Simulation summary

DFT (r2SCAN) predicts that Pt_Cu in CaCu2Si (P6_3/mmc, no. 194) (1 in every 16 substituted) has a lattice parameter a of 4.079 Å, a unit cell dimension c of 9.926 Å, a mean dopant-site bond length (CN = 6) of 2.514 Å and a per-atom volume change ΔV/V_0 of 0.860 %.
hybrid DFT (HSE06) gives CsKPdH2 (I4mm, no. 107) a lattice parameter a of 4.319 Å, a unit cell dimension c of 13.62 Å, a density of 3.664 g/cm3, an average distance from each atom to its closest neighbor of 2.241 Å and a shortest interatomic distance of 1.685 Å.
DFT (r2SCAN) gives Ti substituting for V in Zn3V2O8 (Cmce) (1 in 4) a lattice parameter a of 6.043 Å, a lattice constant b of 11.62 Å, a unit cell dimension c of 8.263 Å, a mean dopant-site bond length (CN = 4) of 1.836 Å and a per-atom volume change ΔV/V_0 of 0.790 %.
DFT (r2SCAN) predicts that Lu_Ba (8-fold site) in Ba6Ni5O15 (R32, no. 155) (1 in every 6 substituted) has a lattice parameter a of 9.741 Å, a unit cell dimension c of 12.78 Å, a mean dopant-site bond length (CN = 8) of 2.478 Å and a per-atom volume change ΔV/V_0 of -3.749 %.
DFT (r2SCAN) predicts that Zr6FeAl2 (P-62m) has a lattice parameter a of 7.942 Å and a unit cell dimension c of 3.319 Å. When Zr6FeAl2 (P-62m) is measured, a = 7.921, c = 3.36 Å (diffraction).
DFT (r2SCAN) gives Ag_Ir in SrIr2Ge2 (I4/mmm, no. 139) (1 in every 10 substituted) a lattice parameter a of 4.210 Å, a unit cell dimension c of 10.85 Å, a mean dopant-site bond length (CN = 4) of 2.565 Å and a per-atom volume change ΔV/V_0 of 1.004 %.
DFT (r2SCAN) predicts that WMoRu3Co3 (P-6m2, no. 187) has a lattice parameter a of 5.308 Å and a unit cell dimension c of 4.184 Å.
DFT (r2SCAN) gives Co4NiAl5 (P4/mmm, no. 123) a lattice parameter a of 2.818 Å, a unit cell dimension c of 14.31 Å, a density of 6.276 g/cm3, an average distance from each atom to its closest neighbor of 2.450 Å and a shortest interatomic distance of 2.444 Å.
DFT (r2SCAN) gives HfZrAu2Ge4 (P4mm, no. 99) a lattice parameter a of 3.904 Å and a unit cell dimension c of 9.436 Å.
DFT (r2SCAN) gives MgAu6Ag (P-6m2) a lattice parameter a of 5.804 Å and a unit cell dimension c of 4.776 Å.
DFT (r2SCAN) gives stephanite (Ag5SbS4) a lattice parameter a of 7.791 Å, a lattice constant b of 12.39 Å and a unit cell dimension c of 8.802 Å. Measurements on Ag5SbS4 (Cmc21) find a = 7.833, b = 12.458, c = 8.527 Å (diffraction, on the paper's own axes).
DFT (r2SCAN) predicts that vanadium substituting for zirconium in cubic ZrN (12.5% V-doped) has a lattice parameter a of 4.553 Å, a mean dopant-site bond length (CN = 6) of 2.256 Å and a per-atom volume change ΔV/V_0 of -2.275 %.
DFT (r2SCAN) predicts that LiFeSiO4 (Pc, no. 7) has a lattice parameter a of 4.966 Å, a lattice constant b of 5.542 Å and a unit cell dimension c of 7.758 Å.
hybrid DFT (HSE06) gives Hf_Y in YAG (Y3Al5O12) (1 in every 12 substituted) a lattice parameter a of 11.97 Å, a mean dopant-site bond length (CN = 8) of 2.314 Å and a per-atom volume change ΔV/V_0 of -0.524 %.
DFT (r2SCAN) predicts that CaCu4Al8 (C2/m, no. 12) has a lattice parameter a of 10.15 Å, a lattice constant b of 8.771 Å and a unit cell dimension c of 5.099 Å.
r²SCAN+D3(BJ) gives W_Mo (next to 6 Se) in Mo3VSe6Te2 (Cm, no. 8) (1 in every 6 substituted) a lattice parameter a of 6.724 Å, a lattice constant b of 26.50 Å, a unit cell dimension c of 3.360 Å, a mean dopant-site bond length (CN = 6) of 2.525 Å and a per-atom volume change ΔV/V_0 of 0.198 %.
hybrid DFT (HSE06) gives HfGeSi2O8 (Cmm2, no. 35) a lattice parameter a of 6.111 Å, a lattice constant b of 6.323 Å, a unit cell dimension c of 5.771 Å, a density of 6.483 g/cm3, an average distance from each atom to its closest neighbor of 1.813 Å and a shortest interatomic distance of 1.756 Å.
DFT (r2SCAN) predicts that Mn2FeGaC (P4/mmm, no. 123) has a lattice parameter a of 4.010 Å and a unit cell dimension c of 3.735 Å.
DFT (r2SCAN) predicts that O substituting for N (next to 2 Mg, 3 Nb and 1 Sc) in MgScNb2N4 (P2/m) (1 in 16) (remark: doubtful: the cells may differ in a second way, such as a distortion that only some of them made, so their differences needn't come from the stated change) has a lattice parameter a of 5.360 Å, a lattice constant b of 3.072 Å, a unit cell dimension c of 5.511 Å, a mean dopant-site bond length (CN = 6) of 2.301 Å and a per-atom volume change ΔV/V_0 of 0.733 %.
DFT (r2SCAN) gives TiVCSi (Pmm2, no. 25) a lattice parameter a of 2.894 Å, a lattice constant b of 5.540 Å and a unit cell dimension c of 6.307 Å.
rVV10 gives S_As (site 1 of 3) in AsTe (P-3m1, no. 164) (1 in every 24 substituted) a lattice parameter a of 4.096 Å, a unit cell dimension c of 23.51 Å, a mean dopant-site bond length (CN = 6) of 3.264 Å and a per-atom volume change ΔV/V_0 of 0.793 %.
DFT (r2SCAN) predicts that Sc4SiS3 (I4/mmm) has a lattice parameter a of 5.276 Å and a unit cell dimension c of 10.59 Å.
DFT (PBEsol) predicts that CsGeBiBr6 (P312, no. 149) has a lattice parameter a of 7.252 Å and a unit cell dimension c of 8.041 Å.
DFT (r2SCAN) predicts that Mo_Ta (site 3 of 3) in VTa3NbC5 (R3m, no. 160) (16.7% Mo-doped) has a lattice parameter a of 3.119 Å, a unit cell dimension c of 37.94 Å, a mean dopant-site bond length (CN = 6) of 2.207 Å and a per-atom volume change ΔV/V_0 of -0.692 %.